Calculated properties

potassium copper fluoride (K2CuF4) (Cmce)
functional: PBE
enthalpy of formation: -2.28 eV per atom

strontium lanthanum vanadium oxide (Sr2LaVO6) (Cmc21)
functional: r2SCAN
atomic volume: 16.4 Å³ per atom

U2Mo3Si4 (P21/c)
functional: PBEsol
enthalpy of formation: -0.42 eV per atom

cesium potassium hafnium telluride (CsKHfTe3) (Cmcm)
functional: PBE
atomic volume: 49.9 Å³ per atom

sodium lanthanum oxide (Na3LaO3) (Pm-3m), start: r²SCAN
functional: GW (G0W0@r2SCAN)
calculated band-gap energy: 2.74 eV

cubic perovskite KTaO3
functional: HSE06
enthalpy of formation: -2.74 eV per atom
expt.: formation enthalpy = -1408 kJ/mol (perovskite, powder, calorimetry)

Ti2W3SiC4 (P63/mmc), non-spin-polarized
functional: PBE
enthalpy of formation: -0.36 eV per atom

TlNiPO4 (Pna21)
functional: r2SCAN+U
maximum magnetic moment on an individual atom: 1.69 μB
net magnetization: 0.00 T
energy gain of the FM state over the most stable alternative spin configuration: -5 meV per magnetic atom

KCoIO6 (P312), double counting: following, kelvin: 600
functional: PBEsol+DMFT at 600 K, paramagnetic
maximum single-axis long-lived local moment of the paramagnetic phase from DMFT: 1.0 μB
largest DMFT instantaneous on-site magnetic moment (z component): 1.55 μB

brownmillerite-type Sr2In2O5
functional: r2SCAN
crystal density: 5.73 g/cc
energy above the lowest-energy combination of other phases: 47 meV atom⁻¹
crystal binding energy relative to isolated atoms: 4.87 eV per atom

thorium rhodium silicide (Th2Rh3Si5) (Ibam)
functional: r2SCAN
crystal density: 8.82 g/cc
energy above the lowest-energy combination of other phases: -49 meV atom⁻¹
crystal binding energy relative to isolated atoms: 6.19 eV per atom
DOS at E_F: 0.30 per eV per atom

copper aluminum zirconium oxide (Cu3Al4ZrO12) (Im-3)
functional: r2SCAN
enthalpy of formation: -2.39 eV per atom

LaMgNi4 (F-43m)
functional: r2SCAN
compression modulus: 118 GPa

orthorhombic NaClO4 (Cmcm)
functional: r2SCAN+rVV10
enthalpy of formation: -0.71 eV per atom
expt.: formation enthalpy = -378 kJ/mol, or -0.653 eV/atom

lutetium bromide (LuBr3) (R-3)
functional: PBE
atomic volume: 39.6 Å³ per atom

K2AgI (R-3m)
functional: r2SCAN+rVV10
enthalpy of formation: -0.69 eV per atom

Mn2FePt intermetallic (Immm)
functional: r2SCAN
enthalpy of formation: -0.32 eV per atom

Rb2FeI4 (P-1)
functional: r2SCAN+U+rVV10
enthalpy of formation: -1.17 eV per atom

samarium molybdenum telluride (Sm6MoTe2) (P-62m)
functional: r2SCAN
atomic volume: 29.0 Å³ per atom

potassium cadmium phosphide (KCdP) (P-6m2)
functional: HSE06
calculated direct gap E_g^dir: 0.98 eV

cesium scandium bromide (CsScBr3) (P63/mmc)
functional: r2SCAN+rVV10
atomic volume: 32.2 Å³ per atom

TmLu3C2O2 (R-3m)
functional: r2SCAN
enthalpy of formation: -2.01 eV per atom

lanthanum indium gallium hydride (LaInGaH) (P3m1)
functional: r2SCAN
crystal density: 6.67 g/cc
crystal binding energy relative to isolated atoms: 3.46 eV per atom
DOS at E_F: 0.037 per eV per atom

CsCl-type YCd
functional: r2SCAN
average energy of a set of vacancies: 1.50 eV

BeGaReO6 (P21)
functional: r2SCAN+rVV10
compression modulus: 37 GPa

EuBiO2I (Cmcm)
functional: PBE
calculated band-gap energy: 0.00 eV

CsFe2OCl5 (P4/mmm)
functional: r2SCAN+U+rVV10
crystal density: 3.48 g/cc
energy above the lowest-energy combination of other phases: 144 meV atom⁻¹

potassium titanium chloride (KTiCl3) (P63/mmc)
functional: rev-vdW-DF2
remark: the magnetic order is undecided
maximum magnetic moment on an individual atom: 0.78 μB
net magnetization: 0.00 T
magnitude of the spin polarisation P at the Fermi energy: 0.0 %
energy gain of the FM state over the most stable alternative spin configuration: -3 meV per magnetic atom

potassium arsenide (K2As) (R-3m)
functional: r2SCAN+rVV10
crystal density: 2.58 g/cc
energy above the lowest-energy combination of other phases: 21 meV atom⁻¹
crystal binding energy relative to isolated atoms: 2.13 eV per atom

Cs3Pb3Bi (P21/m)
functional: r2SCAN
net magnetization: 0.00 Bohr magnetons per atom

Ra4Cu3TeO12 (C2/m)
functional: r2SCAN
enthalpy of formation: -1.69 eV per atom

potassium strontium cobalt hydride (KSrCoH6) (F-43m)
functional: PBE
calculated direct gap E_g^dir: 1.86 eV